Calculated properties

We ran HSE06 on In₃ZnLaBa (P3m1) and found that its E_f is -0.6 eV per atom.

We ran r²SCAN on Al₂InNAs₂ (P3m1) and found that its E_f is -0.4 eV per atom.

As measured, unstrained AuKSe2 (P4/mbm) has a highest zone-centre phonon of 231 cm⁻¹ (far-infrared absorption). We ran BEEF-vdW on AuKSe₂ (P4/mbm) (-1% biaxial strain in the (100) plane) (remark: without LO-TO splitting) and found that its highest-frequency Γ mode without LO–TO splitting is 210 1/cm.

We ran PET-OMat-S (machine-learned potential) on AgCaGeSi₂ (I4mm) (remark: without LO-TO splitting) and found that its highest-frequency Γ mode without LO–TO splitting is 273 1/cm.

We ran optB88-vdW on AgCu₂Au (Pmmm) (remark: doubtful: it includes the strain energy of another functional's geometry) and found that its E_f is 0.0 eV per atom.

We ran r2SCAN+SOC on SrCaAuAg (Amm2) and found that its density of states within about 0.2 eV of the Fermi energy is 0.590 states/eV per atom and its mean Fermi speed is 4.724 10⁵ m/s.

When IrO₂ (P4₂/mnm) (+2% uniaxial strain along [100], other dimensions held) is calculated with r²SCAN, the average nearest-neighbor distance is 1.975 Å, the minimum distance from O to its nearest neighbors is 1.975 Å and the maximum first-shell O–neighbour separation r_max is 2.003 Å.

When ZnMg3SeTe3 (Pmm2) is calculated with r²SCAN, the average electronic part of the relative permittivity is 5.403 and the n_avg (long-wavelength limit, mean over directions) is 2.324.

When Al₃Ru₂ (I4/mmm) (+2% uniaxial strain along [100]) is calculated with r²SCAN, the density of states within about 0.2 eV of the Fermi energy is 0.242 states/eV per atom, the E_strain is 4.419 meV atom⁻¹ and the tension-positive uniaxial stress is 5.262 GPa.

When LaRu2GeP (I4mm) (-1% biaxial strain in the (001) plane) is calculated with BLYP, the density of states within about 0.2 eV of the Fermi energy is 0.467 states/eV per atom.

We ran PET-OMAD-S (machine-learned potential) on IrTiSi (Pnma) and found that its V/N is 14 Å^3/atom.

When ZnCdGeO₄ (Imma) is calculated with PBEsol, the electron effective mass is 0.19 m_e.

When CuNi₂Si (I4/mmm) is calculated with PET-OMat-S (machine-learned potential), the lowest optical phonon frequency at Γ (imaginary shown as negative) is 158.8 1/cm.

When Al₂ZnB₆ (P6/mmm) is calculated with optB86b-vdW, the density of states within about 0.2 eV of the Fermi energy is 0.103 states/eV per atom.

When HfInSb (P4/nmm) is calculated with PET-OMat-S (machine-learned potential), the V/N is 25 Å^3/atom.

We ran HSE12 on RuFrCl₆ (R-3) (remark: not the ground state) and found that its calculated VBM–CBM gap is 2.3 eV.

When CuScHf (P4/nmm) (on the lattice of HfTiCu) is calculated with LDA, the net magnetization is 0.1 Bohr magnetons per atom.

We ran r²SCAN on Mn₄ZrMg (F-43m) and found that its lowest optical phonon frequency at Γ (imaginary shown as negative) is 125.0 1/cm.

When La₂LiC₃O₉F (P-6m2) is calculated with r²SCAN, the low-frequency dielectric constant is 21.

When InSi₃C₃N (Pm) is calculated with PET-OMat-S (machine-learned potential), the isotropic shear modulus μ (Hill approximation) is 135.1 GPa, the Hill Young's modulus EH is 325.5 GPa, the VRH Poisson's ratio is 0.204, the Vickers hardness HV from an empirical formula is 20.41 GPa, the aggregate compressional wave velocity VP is 9.016 km s⁻¹ and the transverse elastic wave velocity in the polycrystal is 5.497 km s⁻¹.

We ran r²SCAN on Mg₄Hg₂SeTe₅ (P3m1) and found that its E_f is -0.8 eV per atom.

When GaIn₃NSb₃ (Pm) is calculated with PET-OMat-S (machine-learned potential) (remark: without LO-TO splitting), the highest-frequency Γ mode without LO–TO splitting is 440 1/cm.

When ordered ZnSe₀.₅Te₀.₅ (P3m1) (at 0.5 GPa) is calculated with HSE06 (remark: without LO-TO splitting), the highest-frequency Γ mode without LO–TO splitting is 234 1/cm.

In the lab, NbAs (I41md) shows a highest zone-centre phonon of 268 cm⁻¹ (at room temperature, by Raman spectroscopy, on a single crystal). We ran rev-vdW-DF2 on NbAs (I41md) (remark: without LO-TO splitting) and found that its highest-frequency Γ mode without LO–TO splitting is 261 1/cm.

We ran MACE-MPA-0 (machine-learned potential) on SrLuSb (I4/mmm) and found that its V/N is 32 Å^3/atom.

When MgCd4S2Se3 (R3m) (-4.5% uniaxial strain along [0001], other dimensions held) is calculated with r²SCAN, the average nearest-neighbor distance is 2.535 Å, the minimum distance from Mg to its nearest neighbors is 2.500 Å and the maximum first-shell Mg–neighbour separation r_max is 2.520 Å.

When Cu₄NbIn (F-43m) is calculated with HSE06, the calculated VBM–CBM gap is 0.0 eV.

When LuCuO2 (P63/mmc) is calculated with PBEsol, the calculated minimum direct energy gap is 2.451 eV.

In experiments on In0.5Ga0.5N (alloy, wurtzite, P63mc), the band gap is 1.75 eV (film, 295 K, optical absorption). We ran r²SCAN on ordered In₀.₅Ga₀.₅N (P3m1) (-3% uniaxial strain along [0001]) and found that its calculated minimum direct energy gap is 0.817 eV.

We ran HSE06 on Cu₂Sc₂C (R-3m) (remark: doubtful: it includes the strain energy of another functional's geometry) and found that its E_f is -0.2 eV per atom.

We ran PBEsol on SnInAg₁₀ (C2/m) (-1.5% biaxial strain in the (001) plane) and found that its V/N is 17 Å^3/atom.

We ran r²SCAN on AlAgIrMg (F-43m) and found that its density of states within about 0.2 eV of the Fermi energy is 0.333 states/eV per atom, its mean Fermi speed is 8.928 10⁵ m/s, its polarization-averaged intraband plasma energy is 7.136 eV and its orientation-averaged ρλ product is 9.682 10⁻¹⁶ Ω m².